First-principles data

## 3C-SiC [F-43m], at 4 GPa
HSE06@PBE results
calculated bandgap: 2.25 eV
observed: SiC (3C, F-43m) at ambient pressure: band gap 2.36 eV (approximate)

## NaNCO [R3m], -1.2% biaxial strain in the (0001) plane
DFT (PBEsol) results
elastic stiffness constant C11: 37.62 GPa
elastic stiffness constant C12: 14.83 GPa
elastic stiffness constant C13: 22.11 GPa
elastic stiffness constant C33: 97.78 GPa
elastic stiffness constant C44: -0.43 GPa

## B1 PbSe
DFT (PBE) results
bulk modulus K: 47 GPa
observed: bulk modulus 47.9 GPa (rock salt, 298 K, high-pressure neutron powder diffraction)

## K1 P1 Sn1 [#186]
DFT (PBEsol) results
formation energy: -0.37 eV per atom